DFT results

With HSE06, we obtain for Al5Cu2Ta [I4/mmm, No. 139] (pressure: 6 GPa) a calculated energy band gap of 0.00 eV.
With ωB97X, we obtain for Cd3HgS3Te [P3m1, No. 156] a calculated energy band gap of 4.33 eV.
Calculations on TiZr2NbN2 [Amm2, No. 38] with PBEsol yield a calculated energy band gap of 0.00 eV.
With HSE06, we obtain for HgPdCs2Br6 [I4/mmm, No. 139] (-3% strain along the [100] axis, no transverse cell relaxation) a calculated energy band gap of 2.42 eV.
Calculations on GaTi3C [Pm-3m, No. 221] ((001) biaxial strain, ε∥ = +3%, ε⊥ = 0) with HSE06 yield a calculated energy band gap of 0.00 eV.
Calculations on TiNb2Pb3O9 [P-3m1, No. 164] (at the lattice parameters of Ba3Nb2TiO9) with HSE06 yield a calculated energy band gap of 0.00 eV.
Calculations on OsNaCsO4 [I-4, No. 82] with PBEsol (remark: doubtful) yield a calculated energy band gap of 1.11 eV.
Calculations on Zn4FeSc2Ge2 [I4/mmm, No. 139] (at the lattice parameters of Sc2FeAl4Ge2) with r²SCAN yield a calculated energy band gap of 0.00 eV.
Calculations on Mn8Ge [I4/mmm, No. 139] ((001) biaxial strain, ε∥ = +1.6%, ε⊥ = 0) with HSEsol yield a calculated energy band gap of 0.00 eV.
Calculations on InCaI3 [R3m, No. 160] with GW (G0W0@r²SCAN) yield a calculated energy band gap of 5.28 eV.
Calculations on Mg2Cd4Se2S3Te [Cm] (+3.6% shear strain between [100] and [010]) with HSE06 yield a calculated energy band gap of 1.80 eV.
Calculations on Co6WTa5 [Immm, No. 71] (at the lattice parameters of Ta5WMo6) with HSEsol yield a calculated energy band gap of 0.00 eV.
With HSE06, we obtain for V6WPd [Pmmm] a calculated energy band gap of 0.00 eV.
Calculations on HgAgKS2 [C2/m, No. 12] (+1.5% biaxial strain parallel to (010)) with HLE16 yield a calculated energy band gap of 1.49 eV.
Calculations on Cd3Be2S5 [Imm2] with TASK yield a calculated energy band gap of 3.29 eV.
Calculations on Sr3Al3Si2SbO14 [P321] with rSCAN yield a calculated energy band gap of 4.84 eV.
Calculations on Ga3TeSe2 [C2/m, No. 12] with HSE06+D3 yield a calculated energy band gap of 1.99 eV.
With HSE06, we obtain for In2O3 [C2/m, No. 12] (at the lattice parameters of Gd2O3) a calculated energy band gap of 1.37 eV. As measured, unstrained In2O3 (cubic bixbyite, Ia-3) has a band gap of 2.7 eV (single crystal, photoemission).
With DD-r²SCANH, we obtain for YbI2 [Pnma, No. 62] (remark: 4f levels left out) a calculated energy band gap of 5.06 eV.
With vdW-DF-cx, we obtain for AlInSe3 [Cmc2_1, No. 36] (+1.5% biaxial strain parallel to (010)) a calculated energy band gap of 1.07 eV.
With OFR2, we obtain for CuRb5O2Te [P4/mmm, No. 123] a calculated energy band gap of 0.90 eV.
Calculations on Zr3Ba4Te10 [I4/mmm, No. 139] with r²SCAN+SOC yield a calculated energy band gap of 0.00 eV.
Calculations on Cu2Ge2PBi3 [C2, No. 5] with HSE06 yield a calculated energy band gap of 0.00 eV.
With PBEsol, we obtain for Ta3Al4 [I4/mmm] (on the lattice of Mo3Al4) a calculated energy band gap of 0.00 eV.
Calculations on MnN2Se2 [P-3m1, No. 164] with PBEsol+DMFT yield a calculated energy band gap of 0.00 eV.
With HSE12s, we obtain for Ir3Si2 [P-3m1, No. 164] a calculated energy band gap of 0.00 eV.
With r²SCAN, we obtain for Mg3Ga2O6 [R3m] a calculated energy band gap of 3.20 eV.
Calculations on hexagonal U3O8 (relaxed from P-62m) with OFR2 (remark: doubtful) yield a calculated energy band gap of 0.00 eV. Experimentally, U3O8 (Amm2) has a band gap of 1.89 eV (film, UV-vis spectroscopy).
Calculations on GaS [Fm-3m] (on the lattice of GaSe) with HSE06 yield a calculated energy band gap of 0.00 eV. In experiments on unstrained GaS (P63/mmc), the band gap is 2.5 eV.
Calculations on CsVCl6 [F-43m] with SCAN yield a calculated energy band gap of 1.14 eV.
With PBEsol, we obtain for Rb2PdHg2Cl8 [C2/m] a calculated energy band gap of 1.78 eV.
Calculations on ZrHgF6 [P-31c, No. 163] with WC yield a calculated energy band gap of 3.81 eV.